First-principles data

formula, symmetry, system, theory, remark, result, expt.
trigonal TiRuAl3, P3m1, -, hybrid DFT (HSE06), -, D(E) averaged from about 0.2 eV below to about 0.2 eV above EF 0.306 states/eV per atom, -
tetragonal Ni3Zn, I4/mmm, -, PBEsol+DMFT, -, largest long-lived d-shell local moment in the paramagnetic state 0.220 Bohr magnetons; maximum equal-time d-shell moment 0.995 Bohr magnetons; quasiparticle mass enhancement factor m*/mb 1.949, -
monoclinic SnGeSi4N8, Pm, +0.5% uniaxial deformation along [100], DFT (r2SCAN), -, distance from Sn to its farthest first-shell neighbor 2.019 Å, -
Ba2SrAg3In9, Fmm2, -, hybrid DFT (HSE06), -, calculated band gap 0.00 eV, -
HfSiO4, I41/amd, -1% uniaxial strain along [001], hybrid DFT (HSE06), -, volume 10.6 Å³ per atom, unstrained HfSiO4 (I41/amd): volume = 10.73 Å³/atom (diffraction)
Hg4SSe2Te, R3m, -1.5% biaxial strain in the (10-10) plane, DFT (r2SCAN), "doubtful: the k-mesh, or the interpolation on it, may be too coarse", shortest bond length from Te to its first coordination sphere 2.769 Å, -
monoclinic OsS2Br12, C2/m, at 0.5 gigapascals, hybrid DFT (HSE06), -, calculated band gap 1.22 eV, -
LaCuSb2O7Cl, P4/mmm, -, DFT (r2SCAN), -, D(E) averaged from about 0.4 eV below to about 0.4 eV above EF 0.112 states/eV per atom; spin polarization ratio near the Fermi energy -60.11 %; maximum local spin moment 0.696 Bohr magnetons, -
tetragonal Pb2ZnOsO6, I4/m, -, MACE-MPA-0 (machine-learned potential), -, lowest optical phonon frequency at Γ (imaginary shown as negative) -93.23 1/cm, -
rhombohedral Ti2FeN, R-3m, -, DFT (PBEsol), -, volume 11.3 Å³ per atom, -
rhombohedral PbHfS3, R3c, "(0001) biaxial strain, ε∥ = -2.4%, ε⊥ = 0", DFT (r2SCAN), -, conduction-band effective mass 0.39 m₀, -
triclinic C10H12N2O8S2, P-1, -, r2SCAN+rVV10, -, volume 10.0 Å³ per atom, volume = 10.53 Å³/atom (diffraction)
PuIn3, P4/mmm, +2.4% biaxial strain in the (001) plane, DFT-LDA, not the ground state, D(E) averaged from about 0.4 eV below to about 0.4 eV above EF 2.079 states/eV per atom; maximum local spin moment 5.207 Bohr magnetons, -
monoclinic TaTi2S2Se4, Cm, (001)-plane biaxial strain: -1.5%, r2SCAN+D3(BJ), -, volume 20.6 Å³ per atom, -
tetragonal MgNa2SiSe4, I-42m, -, DFT (r2SCAN), -, conduction-band effective mass 0.27 m₀, -
tetragonal MnCoNbSi2, I-4m2, at the lattice parameters of MnCoZrSi2, hybrid DFT (HSE06), -, magnetic moment 1.00 μB per atom, -